Simulation summary

1. K₂SnCl₆ in Fm3̄m, no. 225, +2.4% strain along [110], no Poisson relaxation: r²SCAN computed band gap 2.83 eV
2. Si₂CO₆ in C222, no. 21: GGA-PBE enthalpy of formation -2.05 eV atom⁻¹
3. SnSi3Ge4 in P-43m, +2% biaxial strain in the (001) plane, other dimensions held: MACE-MPA-0 (machine-learned potential) lowest zone-center optical phonon frequency (negative if imaginary) 79.32 cm-1
4. Cd₃SSe₂ in Cm, no. 8, uniaxial strain ε = -1.5% along [001]: HSE06@PBE computed band gap 1.55 eV
5. Ti₂CN in C2/m, no. 12: rSCAN DOS near EF (about ±0.4 eV) 0.300 states/eV per atom
6. Au₃Ag₄In₅ in Cm, no. 8, -2.25% biaxial (010) strain at constant perpendicular cell length: GGA-PBEsol DOS near EF (about ±0.4 eV) 0.270 states/eV per atom, mean biaxial stress (tension positive) -5.223 GPa
7. Ru, (0001)-plane biaxial strain: -1%: GGA-PBEsol cell volume per atom 13.1 Å^3/atom [experiment: unstrained Ru (P63/mmc): volume 13.57 Å³/atom (diffraction)]
8. K2MnF4 in I4/mmm, +1.5% uniaxial strain along [110], other dimensions held: GGA-PBEsol total magnetic moment per atom 0.00 μB/atom
9. V3MoO6 in R3, +0.8% biaxial strain in the (0001) plane: GGA-PBEsol cell volume per atom 9.8 Å^3/atom
10. Fe₆Co₅Pd in Pmmm, no. 47: SevenNet-l3i5 (machine-learned potential) Hill-averaged shear modulus GH 56.10 GPa, E_VRH 154.2 GPa, Poisson's ratio νH in the Hill approximation 0.374, speed of sound (longitudinal, polycrystalline) 5.676 km/s, polycrystalline transverse sound velocity 2.547 km/s, ΘD (elastic) 375.9 K
11. Ba2FeVO6 in Pmm2, -1.6% uniaxial strain along [100]: GGA-PBEsol total magnetic moment per atom 0.38 μB/atom
12. RuNi₂AgAl₄ in R3̄m, no. 166, (0001)-plane biaxial strain: +3.6%: GGA-PBE lattice parameter a 4.376 Å, lattice constant c 20.57 Å, volumetric mass density 6.341 g/cm3, mean nearest-neighbor separation 2.504 Å, shortest Al–neighbor distance in the first coordination shell 2.452 Å, largest Al–ligand distance in the first coordination shell 3.120 Å
13. Bi2O3 in P-3m1: DFT-LDA orientationally averaged effective hole mass (harmonic average) 1.048 mₑ
14. ZrWAlC in P3m1, no. 156, ordered P3m1 structure with 33% unlike-atom pairs: r²SCAN volumetric mass density 8.724 g/cm3, mean nearest-neighbor separation 2.346 Å, lattice parameter a 3.141 Å, lattice constant c 27.99 Å
15. Co₂PtNiSi₄ in Pm, no. 6, (001)-plane biaxial strain: -2%: MACE-MPA-0 (machine-learned potential) cell volume per atom 12.5 Å^3/atom
16. ordered Al₀.₂₅Ga₀.₇₅P in P4̄3m, no. 215, (001)-plane biaxial strain: -1.2%: PET-MAD-S 1.6 (machine-learned potential) energy relative to the unstrained structure 2.418 meV/atom, mean biaxial stress (tension positive) -1.597 GPa